tetragonal SrC2 in I4/mmm by PET-OMat (a learned potential that was trained on PBE), at its own relaxed structure and not DFT's => cell volume per atom 19.2 Å³/atom; vs lab value: volume 19.09 Å³/atom (diffraction)
Hf₅Sn₃ in #193 by B3LYP => cell volume per atom 22.5 Å³/atom; vs lab value: volume 21.79 Å³/atom (diffraction)
C15 YFe2 in Fd-3m by r²SCAN => cell volume per atom 16.6 Å³/atom
KCu3S2 in C2/m by r2SCAN+D3 => cell volume per atom 17.2 Å³/atom; vs lab value: volume 18.23 Å³/atom (diffraction)
lithiophilite (LiMnPO₄) by r2SCAN+D3 (remark: D3 may have made this false) => cell volume per atom 10.6 Å³/atom; vs lab value: volume 10.81 Å³/atom (diffraction)
tetragonal TiRh by r²SCAN => cell volume per atom 14.7 Å³/atom; vs lab value: volume 14.60 Å³/atom (diffraction)
SmScO₃ in #62 by r2SCAN0 => cell volume per atom 12.5 Å³/atom; vs lab value: volume 12.70 Å³/atom (diffraction)
AuSe in #12 by MACE-MPA-0 (a learned potential that was trained on PBE), at its own relaxed structure and not DFT's => cell volume per atom 26.0 Å³/atom; vs lab value: volume 23.02 Å³/atom (diffraction)
wurtz-stannite Li₂CdGeS₄ by r2SCAN0 => cell volume per atom 21.1 Å³/atom; vs lab value: volume 21.10 Å³/atom (296 K, diffraction)
tetragonal PbTiO₃ by HSE06+D3 => cell volume per atom 12.3 Å³/atom; vs lab value: volume 12.66 Å³/atom (90 K, diffraction)
BiTaO₄ in #52 by LDA => cell volume per atom 13.3 Å³/atom; vs lab value: volume 13.72 Å³/atom (diffraction)
C40 CrSi₂ by LDA => cell volume per atom 11.3 Å³/atom; vs lab value: volume 12.02 Å³/atom (diffraction)
rutile TiO2 in P42/mnm by PET-OMat (a learned potential that was trained on PBE), at its own relaxed structure and not DFT's => cell volume per atom 10.7 Å³/atom; vs lab value: volume 10.41 Å³/atom (diffraction)
Rb3Nb2AsSe11 in Cc by r2SCAN+D3 => cell volume per atom 29.1 Å³/atom; vs lab value: volume 29.12 Å³/atom (diffraction)
zabuyelite (Li₂CO₃) in #15 by r2SCANh => cell volume per atom 9.6 Å³/atom; vs lab value: volume 9.88 Å³/atom (diffraction)
Ti₅Ge₃ in #193 by LAK => cell volume per atom 16.4 Å³/atom; vs lab value: volume 16.06 Å³/atom (diffraction)
K₂CuIn₃Se₆ in #15 by PBEsol => cell volume per atom 28.9 Å³/atom; vs lab value: volume 28.88 Å³/atom (293 K, diffraction)
tetragonal BiOI by r2SCANh => cell volume per atom 25.5 Å³/atom; vs lab value: volume 24.16 Å³/atom (diffraction)
cotunnite-type CaH₂ by HSE06 => cell volume per atom 11.8 Å³/atom; vs lab value: volume 11.98 Å³/atom (diffraction)
Cs2CdSn3Se8 in P212121 by rVV10 => cell volume per atom 34.1 Å³/atom; vs lab value: volume 33.44 Å³/atom (293 K, diffraction)
cotunnite-type SnCl2 in Pnma by revPBE+D3 => cell volume per atom 25.8 Å³/atom; vs lab value: volume 26.49 Å³/atom (diffraction)
BaIn₂O₄ in #14 by HSEsol => cell volume per atom 14.3 Å³/atom; vs lab value: volume 14.68 Å³/atom (diffraction)
K₃Ta₂AsS₁₁ in #9 by vdW-DF3-opt2 => cell volume per atom 24.0 Å³/atom; vs lab value: volume 24.22 Å³/atom (100 K, diffraction)
2H-GaS by revTPSS (remark: it relaxed far from the starting structure) => cell volume per atom 26.7 Å³/atom; vs lab value: volume 21.57 Å³/atom (diffraction)
Zr3Al in Pm-3m by r2SCAN0 => cell volume per atom 20.8 Å³/atom; vs lab value: volume 21.18 Å³/atom (diffraction)
delafossite CoPdO₂ in #166 by r²SCAN => cell volume per atom 10.2 Å³/atom
α-Mn₂SiO₄ by HSEsol => cell volume per atom 11.3 Å³/atom; vs lab value: volume 11.62 Å³/atom (diffraction)
AlB2-type VB₂ by r2SCAN+D3 => cell volume per atom 7.6 Å³/atom; vs lab value: volume 7.93 Å³/atom (295 K, diffraction)
1T-TiTe2 in P-3m1 by BEEF-vdW => cell volume per atom 28.5 Å³/atom; vs lab value: volume 26.76 Å³/atom (diffraction)
KOH in P21/c by PBE => cell volume per atom 14.4 Å³/atom; vs lab value: volume 14.04 Å³/atom (diffraction)
LaOs2 in P63/mmc by MACE-MPA-0 (a learned potential that was trained on PBE), at its own relaxed structure and not DFT's => cell volume per atom 19.3 Å³/atom; vs lab value: LaOs2 (Fd-3m): volume 19.29 Å³/atom (diffraction)
cubic CoSe₂ in #205 by BLYP => cell volume per atom 18.2 Å³/atom; vs lab value: volume 16.76 Å³/atom (diffraction)